KHgCl3 in Pm-3m by PET-OMAD-S (machine-learned potential) => bulk modulus 34 GPa
orthorhombic Co1 Ni3 in Cmmm, orthorhombic, +2% biaxial strain in the (001) plane, other dimensions held by r2SCAN => magnetic moment 1.0 μB per atom; vs measured: unstrained Co0.25Ni0.75 (alloy, Fm-3m): saturation moment per atom = 0.89 μB
B2 LuAu in Pm-3m, cubic, -3% biaxial strain in the (111) plane, other dimensions held by LDA => theoretical band gap 0.0 eV; vs measured: unstrained LuAu (CsCl type, Pm-3m): band gap = 0 eV (a metal, no gap)
orthorhombic Mg1 O2 Sn1 in Imma, orthorhombic, +1% biaxial strain in the (001) plane by vdW-DF-C09 => volume 17 Å³ per atom
Al5BN3Sb3 in Cm, at 3 GPa by PBEsol (remark: doubtful) => density of states within about 0.4 eV of the Fermi level 0.206 states/eV per atom
orthorhombic zinc metasilicate in Ibam, orthorhombic, +2% biaxial strain in the (100) plane by PBEsol => volume 14 Å³ per atom; vs measured: unstrained ZnSiO3 (C2/c): volume = 11.05 Å³/atom (diffraction)
tetragonal Bi1 Co1 S3 in P4mm, tetragonal, -1% uniaxial strain along [001] by PBEsol => density of states within about 0.2 eV of the Fermi level 0.810 states/eV per atom, uniaxial stress, positive in tension -0.193 GPa
orthorhombic Co1 Fe1 Ni1 Pt1 in Pmmm, orthorhombic by SevenNet-0 (machine-learned potential) => formation energy -0.1 eV per atom
Ca3Zr2O7 in I4/mmm by SevenNet-l3i5 (machine-learned potential) => lowest optical phonon at the zone centre (negative if imaginary) -158.5 cm⁻¹
trigonal Al4 As2 P1 Sb1 in P3m1, trigonal by SevenNet-0 (machine-learned potential) => bulk modulus 66 GPa
FeCoB2 in P21/m, -2% biaxial strain in the (100) plane by PBEsol => magnetic moment 0.2 μB per atom
zinc-blende indium monophosphide in F-43m, cubic, -3% biaxial strain in the (001) plane by PBEsol0 => theoretical band gap 2.0 eV; vs measured: unstrained InP (F-43m): band gap = 1.34 eV (298 K)
Na2PtO2 in Immm, +0.5% uniaxial strain along [001] by rev-vdW-DF2 => volume 14 Å³ per atom; vs measured: unstrained Na2PtO2 (Immm): volume = 13.71 Å³/atom (diffraction)
cubic Co4 Nb1 W1 in F-43m, cubic by PBEsol => magnetic moment 0.2 μB per atom
monoclinic Al1 Ga1 Sb2 in P2/m, monoclinic by PET-OMat-S (machine-learned potential) (remark: without LO-TO splitting) => highest zone-center phonon 365 cm⁻¹
trigonal Mo2 S1 Te3 in P-3m1, trigonal by rev-vdW-DF2 => formation energy -0.4 eV per atom